PBEsol gives Ta<sub>2</sub>CaO<sub>6</sub> (Pmc2<sub>1</sub>, #26) (compare: structure) a GGA-PBEsol atomic volume of 12.84 A^3/atom and a PBEsol formation enthalpy ΔH<sub>f</sub> at 0 K of -3.061 eV per atom. Experiment gives Ta2CaO6 (Pnma) a volume of 12.41 Å³/atom (diffraction).
PBEsol predicts that Co<sub>3</sub>HfB<sub>2</sub> (P6/mmm, #191) (compare: mixture) has a GGA-PBEsol atomic volume of 9.94 A^3/atom and a PBEsol formation enthalpy ΔH<sub>f</sub> at 0 K of -0.649 eV per atom. In the lab, it shows a volume of 10.27 Å³/atom (diffraction).
PBEsol predicts that LiMnPO<sub>4</sub>·6H<sub>2</sub>O (R3, #146) (compare: mixture) has a GGA-PBEsol atomic volume of 8.11 A^3/atom, a PBEsol formation enthalpy ΔH<sub>f</sub> at 0 K of -1.364 eV per atom and a highest PBEsol on-site magnetic moment of 4.16 Bohr magnetons.
PBEsol predicts that SnPd<sub>2</sub>Li<sub>2</sub> (R3m, #160) (compare: mixture) has a GGA-PBEsol atomic volume of 15.06 A^3/atom and a PBEsol formation enthalpy ΔH<sub>f</sub> at 0 K of -0.575 eV per atom.
PBEsol predicts that Al<sub>3</sub>Zr<sub>5</sub>B (P6<sub>3</sub>/mcm, #193) (compare: mixture) has a GGA-PBEsol atomic volume of 18.36 A^3/atom and a PBEsol formation enthalpy ΔH<sub>f</sub> at 0 K of -0.492 eV per atom.
PBEsol predicts that AlPtAc (P4/nmm, #129) (compare: elements) has a GGA-PBEsol atomic volume of 22.87 A^3/atom and a PBEsol formation enthalpy ΔH<sub>f</sub> at 0 K of -0.933 eV per atom.
PBEsol gives Li<sub>3</sub>PO<sub>2</sub>F<sub>4</sub> (Ama2, #40) (compare: mixture) a GGA-PBEsol atomic volume of 12.40 A^3/atom and a PBEsol formation enthalpy ΔH<sub>f</sub> at 0 K of -2.655 eV per atom.
PBEsol predicts that PtK<sub>2</sub>At<sub>6</sub> (P4/mnc, #128) (compare: unasked) has a GGA-PBEsol atomic volume of 38.67 A^3/atom and a PBEsol formation enthalpy ΔH<sub>f</sub> at 0 K of -0.608 eV per atom.
PBEsol predicts that F4Na5O2Sc (P-3m1, no. 164) (compare: mixture) has a GGA-PBEsol atomic volume of 11.96 A^3/atom and a PBEsol formation enthalpy ΔH<sub>f</sub> at 0 K of -2.770 eV per atom.
PBEsol predicts that HgTi4TaF4 (R3m) (compare: mixture) has a GGA-PBEsol atomic volume of 16.03 A^3/atom and a PBEsol formation enthalpy ΔH<sub>f</sub> at 0 K of -1.777 eV per atom.
PBEsol predicts that Na2CrO4 (Fd-3m) (compare: structure) has a GGA-PBEsol atomic volume of 12.40 A^3/atom and a PBEsol formation enthalpy ΔH<sub>f</sub> at 0 K of -1.932 eV per atom. As measured, Na2CrO4 (Cmcm) has a volume of 13.84 Å³/atom (diffraction) and a formation enthalpy of -1334 kJ/mol, or -1.975 eV/atom (298 K).
PBEsol gives Na2LiScO2(N3)2 (C2/m) (compare: mixture) a GGA-PBEsol atomic volume of 11.42 A^3/atom and a PBEsol formation enthalpy ΔH<sub>f</sub> at 0 K of -1.066 eV per atom.